## orthorhombic PdS₂
rev-vdW-DF2 results
average volume per atom: 19.1 Å^3/atom
expt.: volume 18.99 Å³/atom (diffraction)

## CoNi2Si6 in Immm
r2SCAN meta-GGA results
average volume per atom: 12.7 Å^3/atom

## NbHfGe₄ in F222, No. 22
DFT (PBEsol) results
average volume per atom: 16.7 Å^3/atom

## RuSrBaO₄ in I4mm, No. 107
PET-OMat-S (machine-learned potential) results
average volume per atom: 14.9 Å^3/atom

## Al₃InN₄ in P3m1, No. 156
PET-MAD-S 1.6 (machine-learned potential) results
average volume per atom: 11.6 Å^3/atom

## Mg₃CaSe₄ in Pm3̄m, No. 221
DFT-LDA results
average volume per atom: 21.3 Å^3/atom

## AlSc₂N₃ in C2/m, No. 12
DFT (PBEsol) results
average volume per atom: 10.3 Å^3/atom

## AlMo₃ in Immm, No. 71
DFT (PBE) results
average volume per atom: 15.6 Å^3/atom